## ordered Ba₀.₅Sr₀.₅HfO₃ (space group P4/mmm), ε_biax = +1.6% in the (110) plane
PET-OMAD-S (machine-learned potential) results
strain energy Es: 6.966 meV atom⁻¹
mean in-plane stress (negative in compression): 4.846 GPa

## In5 N6 Y1 (space group P3̄m1)
DFT (PBEsol) results
remark: without LO-TO splitting
highest-frequency Γ mode without LO–TO splitting: 576 cm-1

## N11 Si6 Y3 (space group P4bm), ε_biax = -1.5% in the (001) plane
DFT (PBEsol) results
remark: doubtful
me*: 1.07 mₑ

## Sr2AlTaO6 (space group P4/mmm), -1% uniaxial strain along [100]
PET-MAD-S 1.6 (machine-learned potential) results
volume: 12 Å³/atom

## corundum-type Ti2O3 (space group R-3c), +1% uniaxial strain along [11-20], other dimensions held
GFN1-xTB (tight binding) results
calculated VBM–CBM gap: 0.0 eV
expt.: unstrained Ti2O3 (corundum, R-3c): band gap = 0.1 eV (earlier experiment)

## C2 N3 Nb4 Zr1 (space group R3̄m), pressure: 5 GPa
DFT (PBE) results
volume: 11 Å³/atom

## TaIrO4 (space group P21/c)
DFT (PBEsol) results
volume: 10 Å³/atom

## WS2 (space group P63/mmc), -0.5% biaxial strain in the (0001) plane
PBE+D3(BJ) results
remark: without LO-TO splitting
highest-frequency Γ mode without LO–TO splitting: 440 cm-1
expt.: WS2 (P63/mmc): highest zone-centre phonon = 438 cm⁻¹ (at 300 K, by infrared reflectance, on a pressed pellet)